Calculated properties

With MEAM (force field), we obtain for V₃Ni₂ (space group I4/mmm, tetragonal) an atomic volume of 13 Å³/atom.

Calculations on CaPd₂GaGe (space group P4/nmm, tetragonal) with r2SCAN meta-GGA yield an atomic volume of 19 Å³/atom.

Calculations on NdScGe (space group I4/mmm, tetragonal) with r2SCAN meta-GGA yield an atomic volume of 25 Å³/atom.

Calculations on CsHO (space group Pnma, orthorhombic) with DFT (PBEsol) yield an atomic volume of 17 Å³/atom.

Calculations on OsTlO₃ (space group R-3, rhombohedral) with SevenNet-l3i5 (machine-learned potential) yield an atomic volume of 18 Å³/atom.

Calculations on Zr₂NbTi₃Ge₂Si (space group Amm2, orthorhombic) with r2SCAN meta-GGA yield an atomic volume of 17 Å³/atom.

Calculations on Cu2SiS2Se (space group Imm2) with DFT (PBEsol) yield an atomic volume of 18 Å³/atom.

With DFT (PBEsol), we obtain for Y6CoBr10 (space group P-1) an atomic volume of 30 Å³/atom.

With mBEEF, we obtain for Ti6Ga2C (space group Fm-3m) (remark: doubtful) an atomic volume of 15 Å³/atom.

Calculations on Ti₂SbTe₂ (space group R-3m, rhombohedral) with r2SCAN+D3(BJ) yield an atomic volume of 25 Å³/atom.

Calculations on LuPb₂ (space group I4/mmm, tetragonal) with PET-OMAD-S (machine-learned potential) yield an atomic volume of 27 Å³/atom. As measured, it has a volume of 30.03 Å³/atom (diffraction).

Calculations on Co₂Ni₅Ir (space group I4/mmm, tetragonal) with DFT (PBEsol) yield an atomic volume of 11 Å³/atom.